According to GGA-PBEsol, ScBiO2Te [I4mm] has a lattice parameter a of 3.815 Å, a c lattice constant of 12.25 Å, a density ρ of 7.700 g/cm3, a mean nearest-neighbor separation of 2.394 Å, a shortest bond length from Bi to its first coordination sphere of 2.319 Å and a d_max from Bi to its first coordination shell of 2.319 Å.

At the r2SCAN meta-GGA level, a 2D sheet of Sb2Ge3O9 (in-plane uniaxial ε = +1%, ⊥ shortest lattice translation) shows a lattice parameter a of 7.305 Å, a lattice constant b of 7.261 Å, a mean nearest-neighbor separation of 1.775 Å, a height difference Δz between the highest and lowest atoms of 4.798 Å, a shortest bond length from O to its first coordination sphere of 1.744 Å and a d_max from O to its first coordination shell of 1.947 Å.

According to r2SCAN+D3(BJ), α-AgF2 ((001) biaxial strain, ε = +1%) has a lattice parameter a of 5.257 Å, a lattice constant b of 5.702 Å, a c lattice constant of 5.489 Å, a density ρ of 5.889 g/cm3, a mean nearest-neighbor separation of 2.087 Å and a shortest bond length from Ag to its first coordination sphere of 2.087 Å. Experiment gives AgF2 (Pbca) a = 5.101, b = 5.568, c = 5.831 Å (diffraction, on the paper's own axes). Experiment gives unstrained AgF2 (orthorhombic, Pbca) a density of 5.942 g/cm³.

According to DFT-LDA, CoBi2GeO6 [R3] (-0.75% biaxial strain in the (0001) plane) has a lattice parameter a of 5.451 Å, a c lattice constant of 13.36 Å, a density ρ of 9.354 g/cm3, a mean nearest-neighbor separation of 1.995 Å, a shortest bond length from Ge to its first coordination sphere of 1.869 Å and a d_max from Ge to its first coordination shell of 1.941 Å.

According to GGA-PBE, Ga3As2Sb [I-4m2] has a lattice parameter a of 4.192 Å, a c lattice constant of 17.70 Å, a density ρ of 5.132 g/cm3 and a mean nearest-neighbor separation of 2.545 Å.

At the GGA-PBEsol level, WMoSi4 [C2/m] (-2% [100] uniaxial strain) shows a lattice parameter a of 8.288 Å, a lattice constant b of 3.214 Å, a c lattice constant of 6.396 Å, a density ρ of 8.226 g/cm3, a mean nearest-neighbor separation of 2.559 Å and a shortest bond length from W to its first coordination sphere of 2.576 Å.

According to GGA-PBEsol, K2OsCl4Br2 [Imm2] (at 1 GPa) has a lattice parameter a of 6.927 Å, a lattice constant b of 9.607 Å, a c lattice constant of 6.879 Å, a density ρ of 4.135 g/cm3, a mean nearest-neighbor separation of 2.597 Å and a shortest bond length from Os to its first coordination sphere of 2.318 Å.

At the r2SCAN meta-GGA level, Sc3GaAl2N6 [Amm2] shows a lattice parameter a of 4.433 Å, a lattice constant b of 3.464 Å, a c lattice constant of 18.55 Å, a density ρ of 3.994 g/cm3, a mean nearest-neighbor separation of 1.974 Å and a shortest bond length from Sc to its first coordination sphere of 2.049 Å.

At the GGA-PBEsol level, Na3AgH4O4 [Cm] shows a lattice parameter a of 10.84 Å, a lattice constant b of 6.937 Å, a c lattice constant of 3.383 Å, a density ρ of 3.290 g/cm3, a mean nearest-neighbor separation of 1.427 Å and a conventional-cell β of 103.7 °.

At the GGA-PBEsol level, ZnCdAl [P4mm] (-2% uniaxial strain along [110]) shows a lattice parameter a of 2.890 Å, a c lattice constant of 6.427 Å, a density ρ of 6.336 g/cm3, a mean nearest-neighbor separation of 2.670 Å, a shortest bond length from Zn to its first coordination sphere of 2.677 Å and a d_max from Zn to its first coordination shell of 2.890 Å.

According to GGA-PBE, Y5Fe5In [Cmcm] has a lattice parameter a of 4.306 Å, a lattice constant b of 10.11 Å and a c lattice constant of 20.81 Å.

According to GGA-PBE, Sr4Mn5As5 [Amm2] has a lattice parameter a of 8.542 Å, a lattice constant b of 4.244 Å and a c lattice constant of 35.73 Å.

At the GGA-PBE level, CsCl-type TiPd shows a lattice parameter a of 3.174 Å, a density ρ of 8.013 g/cm3 and a mean nearest-neighbor separation of 2.749 Å. As measured, it has a = 3.18 Å (diffraction).

At the GGA-PBEsol level, Sn2GeC [I212121] shows a lattice parameter a of 5.556 Å, a lattice constant b of 5.710 Å, a c lattice constant of 10.56 Å, a density ρ of 6.382 g/cm3, a mean nearest-neighbor separation of 2.247 Å and a shortest bond length from Sn to its first coordination sphere of 2.231 Å.

According to GGA-PBE, Ga4Al4N7As [Pm] (at 3 GPa) has a lattice parameter a of 5.652 Å, a lattice constant b of 3.223 Å, a c lattice constant of 10.90 Å, a density ρ of 4.750 g/cm3, a mean nearest-neighbor separation of 1.949 Å and a shortest bond length from As to its first coordination sphere of 2.257 Å.

According to GGA-PBE, Fe2Co2PdPtMnNi [R3m] (at 6 GPa) has a lattice parameter a of 2.667 Å, a c lattice constant of 49.00 Å, a density ρ of 10.64 g/cm3, a mean nearest-neighbor separation of 2.502 Å, a shortest bond length from Pd to its first coordination sphere of 2.645 Å and a d_max from Pd to its first coordination shell of 2.684 Å.